Calculations on Au3TaS4 [P-43m, #215] with DFT-LDA yield a lowest zone-center optical phonon frequency (negative if imaginary) of 32.23 cm⁻¹.
With MACE-MPA-0 (machine-learned potential), we obtain for Pb2AlNbO6 [Fm-3m, #225] a Voigt–Reuss–Hill shear modulus of 76.64 GPa, a VRH-averaged elastic modulus E of 198.2 GPa, a c11 of 239.2 GPa, a c12 of 120.3 GPa, a c44 of 90.87 GPa and a Hill-averaged Poisson ratio of 0.293.
With PET-OMAD-S (machine-learned potential), we obtain for BaSrMo2O8 [Pm] (-0.8% biaxial strain in the (100) plane) an energy relative to the unstrained structure of 0.275 meV atom⁻¹ and a mean in-plane normal stress in the tension-positive convention of -0.341 GPa.
With DFT (r2SCAN), we obtain for RbCd4P2Bi [R-3m] a lowest zone-center optical phonon frequency (negative if imaginary) of 26.09 cm⁻¹.
With hybrid DFT (HSE06), we obtain for TlScF6 [R-3, #148] (at 15 GPa) a volume per atom of 11.9 Å³ per atom.
With DFT (PBEsol), we obtain for Ta3As5 [Cmcm, #63] a lowest zone-center optical phonon frequency (negative if imaginary) of 36.49 cm⁻¹.
Calculations on TiMo4AlC2 [P-6m2, #187] with r2SCAN+SOC yield a volume per atom of 13.5 Å³ per atom.
Calculations on Co2Al2SiGe [Imma, #74] with DFT (PBEsol) yield a formation energy from the elements of -0.44 eV per atom.
With PET-OMat-S+D3(BJ) (machine-learned potential), we obtain for trirutile MgTa2O6 a volume per atom of 11.5 Å³ per atom. Experiment gives it a volume of 11.38 Å³/atom (diffraction).
With rev-vdW-DF2, we obtain for Ba2Ir2RhAuB4 [C222] a volume per atom of 17.5 Å³ per atom.
With PET-OMat-S (machine-learned potential), we obtain for VZnAl2 [I-4m2, #119] a Voigt–Reuss–Hill shear modulus of 77.79 GPa, a VRH-averaged elastic modulus E of 189.8 GPa, a c11 of 187.6 GPa, a c12 of 115.7 GPa, a c13 of 54.55 GPa and a c33 of 198.4 GPa.
Calculations on CsSiS3 [P-1] with DFT (PBEsol) yield a lowest zone-center optical phonon frequency (negative if imaginary) of 51.17 cm⁻¹, a one-third of the trace of the high-frequency dielectric tensor of 4.774 and a directionally averaged long-wavelength refractive index of 2.185.